DFT results

Within HSE12s, Mg₂RuAl (#194) is found to have a density of states N(E) averaged over approximately E_F ± 0.2 eV of 0.486 states/eV per atom. CuO (#131) was studied in SCAN+rVV10, where its density of states N(E) averaged over approximately E_F ± 0.2 eV equals 0.547 states/eV per atom and its ⟨v_F⟩ equals 2.998 10⁵ m/s. Sc₄PdAg (#65) was studied in WC, where its density of states N(E) averaged over approximately E_F ± 0.2 eV equals 1.680 states/eV per atom. tetragonal Pt₂Si (-2% uniaxial deformation along [001]) was studied in DFT-r2SCAN, where its density of states N(E) averaged over approximately E_F ± 0.2 eV equals 0.281 states/eV per atom, its ⟨v_F⟩ equals 9.394 10⁵ m/s, its polarization-averaged intraband plasma energy equals 7.175 eV, its ab-plane unscreened plasma frequency equals 6.147 eV, its Drude plasma energy ħω_p along the c axis equals 8.879 eV and its direction-averaged ρλ equals 10.84 10⁻¹⁶ Ω m². Within r2SCAN+rVV10, TiMn₂Ga (#225) (same cell size and shape as WMn₂Ga) (remark: doubtful) is found to have a density of states N(E) averaged over approximately E_F ± 0.2 eV of 0.721 states/eV per atom, a ⟨v_F⟩ of 4.092 10⁵ m/s, a spin polarization P close to the Fermi level of -24.80 % and a maximum atom-resolved spin moment of 3.186 μ_B. Sr2CdSi (Amm2) was studied in DFT-r2SCAN, where its density of states N(E) averaged over approximately E_F ± 0.2 eV equals 0.611 states/eV per atom, its ⟨v_F⟩ equals 2.490 10⁵ m/s, its polarization-averaged intraband plasma energy equals 1.942 eV and its direction-averaged ρλ equals 38.27 10⁻¹⁶ Ω m². Ti5Ru (Cmmm) was studied in WC, where its density of states N(E) averaged over approximately E_F ± 0.2 eV equals 1.276 states/eV per atom. Within DFT-PBEsol, NbTiC₂ (#123) is found to have a density of states N(E) averaged over approximately E_F ± 0.2 eV of 0.317 states/eV per atom, a ⟨v_F⟩ of 6.314 10⁵ m/s, a polarization-averaged intraband plasma energy of 5.944 eV, an ab-plane unscreened plasma frequency of 5.891 eV, a Drude plasma energy ħω_p along the c axis of 6.050 eV and a direction-averaged ρλ of 9.519 10⁻¹⁶ Ω m². Within AM05, ZrNiSi (P63mc) (on the lattice of TiNiSi) is found to have a density of states N(E) averaged over approximately E_F ± 0.2 eV of 0.256 states/eV per atom. Within MS1, ZrAl2Si (I4/mmm) is found to have a density of states N(E) averaged over approximately E_F ± 0.2 eV of 0.404 states/eV per atom and a ⟨v_F⟩ of 5.351 10⁵ m/s. SrAuSb (#187) (-1.6% uniaxial deformation along [11-20]) was studied in DFT-HSE06, where its density of states N(E) averaged over approximately E_F ± 0.2 eV equals 0.127 states/eV per atom, its elastic strain energy equals 2.465 meV atom⁻¹ and its uniaxial stress (+ tensile, − compressive) equals -1.680 GPa. Sr₂FeO₂F₂ (#139) (-3.6% uniaxial deformation along [110]) was studied in DFT-r2SCAN, where its density of states N(E) averaged over approximately E_F ± 0.2 eV equals 0.177 states/eV per atom, its spin polarization P close to the Fermi level equals -69.80 %, its maximum atom-resolved spin moment equals 3.277 μ_B, its elastic strain energy equals 11.52 meV atom⁻¹ and its uniaxial stress (+ tensile, − compressive) equals -6.953 GPa. Al4BSb5 (R3m) was studied in optB88-vdW, where its density of states N(E) averaged over approximately E_F ± 0.2 eV equals 0.038 states/eV per atom. Al (#189) was studied in LAK (remark: doubtful: the k-mesh, or the interpolation on it, may be too coarse), where its density of states N(E) averaged over approximately E_F ± 0.2 eV equals 0.391 states/eV per atom. NiAs-type IrSn was studied in optB88-vdW, where its density of states N(E) averaged over approximately E_F ± 0.2 eV equals 0.423 states/eV per atom and its ⟨v_F⟩ equals 7.188 10⁵ m/s. PbGe (#44) was studied in TASK, where its density of states N(E) averaged over approximately E_F ± 0.2 eV equals 0.118 states/eV per atom. NiPd5 (Cmmm) was studied in DFT-PBEsol, where its density of states N(E) averaged over approximately E_F ± 0.2 eV equals 1.768 states/eV per atom, its spin polarization P close to the Fermi level equals -46.60 %, its G_Hill equals 65.54 GPa, its polycrystalline Young's modulus (Hill) equals 177.6 GPa, its maximum atom-resolved spin moment equals 0.913 μ_B and its Poisson's ratio from the Hill-averaged bulk and shear moduli equals 0.355. CaCu (#221) was studied in DFT-HSE06, where its density of states N(E) averaged over approximately E_F ± 0.2 eV equals 0.744 states/eV per atom and its ⟨v_F⟩ equals 6.324 10⁵ m/s. Within DFT-HSE06, MoCd4 (Im-3m) is found to have a density of states N(E) averaged over approximately E_F ± 0.2 eV of 0.281 states/eV per atom, a spin polarization P close to the Fermi level of -91.11 %, a G_Hill of 19.34 GPa, a polycrystalline Young's modulus (Hill) of 50.12 GPa, a c11 of 51.99 GPa and a c12 of 35.41 GPa. Within DFT-PBEsol, NiAuTe (#216) is found to have a density of states N(E) averaged over approximately E_F ± 0.2 eV of 0.504 states/eV per atom, a ⟨v_F⟩ of 6.379 10⁵ m/s, a G_Hill of 11.44 GPa, a polycrystalline Young's modulus (Hill) of 33.28 GPa, a c11 of 141.8 GPa and a c12 of 109.2 GPa. RhPt₂Mg₃ (#123) was studied in optB88-vdW, where its density of states N(E) averaged over approximately E_F ± 0.2 eV equals 0.284 states/eV per atom. TiV₃CN₃ (#221) was studied in DFT-PBEsol, where its density of states N(E) averaged over approximately E_F ± 0.2 eV equals 0.663 states/eV per atom, its G_Hill equals 195.2 GPa, its polycrystalline Young's modulus (Hill) equals 489.0 GPa, its c11 equals 655.8 GPa, its c12 equals 166.1 GPa and its c44 equals 167.7 GPa. ZrScInAl (#139) was studied in DFT (LDA), where its density of states N(E) averaged over approximately E_F ± 0.2 eV equals 0.874 states/eV per atom. Within DFT-HSE06, Sc2TiGaC (P4/mmm) is found to have a density of states N(E) averaged over approximately E_F ± 0.2 eV of 0.344 states/eV per atom, a G_Hill of 105.5 GPa, a polycrystalline Young's modulus (Hill) of 247.4 GPa, a c11 of 283.3 GPa, a c12 of 29.85 GPa and a c13 of 49.30 GPa. Sr₂N₂Cl (#15) ((001) biaxial strain, ε_∥ = -3%, ε_⊥ = 0) was studied in r2SCAN+rVV10, where its density of states N(E) averaged over approximately E_F ± 0.2 eV equals 0.405 states/eV per atom, its elastic strain energy equals 14.80 meV atom⁻¹ and its average in-plane stress (tensile positive) equals -4.439 GPa. Within rev-vdW-DF2, Sn₂PbSi (#5) (same cell size and shape as Sn₂GeSi) is found to have a density of states N(E) averaged over approximately E_F ± 0.2 eV of 0.056 states/eV per atom. D022 NbAl₃ (-0.5% uniaxial deformation along [100]) was studied in revTPSS, where its density of states N(E) averaged over approximately E_F ± 0.2 eV equals 0.161 states/eV per atom, its ⟨v_F⟩ equals 2.918 10⁵ m/s, its elastic strain energy equals 0.284 meV atom⁻¹ and its uniaxial stress (+ tensile, − compressive) equals -1.099 GPa. Within r2SCAN+SOC, LiAl₃ (#65) (same cell size and shape as ZnAl₃) is found to have a density of states N(E) averaged over approximately E_F ± 0.2 eV of 0.366 states/eV per atom and a ⟨v_F⟩ of 11.23 10⁵ m/s. Within rSCAN, CoNiAl₂ (#123) (same cell size and shape as CoNiZn₂) is found to have a density of states N(E) averaged over approximately E_F ± 0.2 eV of 0.248 states/eV per atom, a ⟨v_F⟩ of 8.050 10⁵ m/s, a spin polarization P close to the Fermi level of 33.05 % and a maximum atom-resolved spin moment of 0.953 μ_B. Within LAK, MnPd₂In (#225) ((001) in-plane biaxial strain of -0.75%) is found to have a density of states N(E) averaged over approximately E_F ± 0.2 eV of 0.397 states/eV per atom, a ⟨v_F⟩ of 8.752 10⁵ m/s, a spin polarization P close to the Fermi level of -16.93 % and a maximum atom-resolved spin moment of 4.190 μ_B. Experiment gives unstrained MnPd2In (Fm-3m) an ordered moment of 4.3 μB (powder, for Mn, neutron diffraction). Within OFR2, HfTiNbN₃ (#107) (at a pressure of 4.5 GPa) is found to have a density of states N(E) averaged over approximately E_F ± 0.2 eV of 0.335 states/eV per atom. VNiGa (#107) (same cell size and shape as VRuGa) was studied in DFT-r2SCAN, where its density of states N(E) averaged over approximately E_F ± 0.2 eV equals 0.991 states/eV per atom, its ⟨v_F⟩ equals 2.724 10⁵ m/s, its polarization-averaged intraband plasma energy equals 4.065 eV, its ab-plane unscreened plasma frequency equals 4.074 eV, its Drude plasma energy ħω_p along the c axis equals 4.047 eV and its direction-averaged ρλ equals 9.281 10⁻¹⁶ Ω m².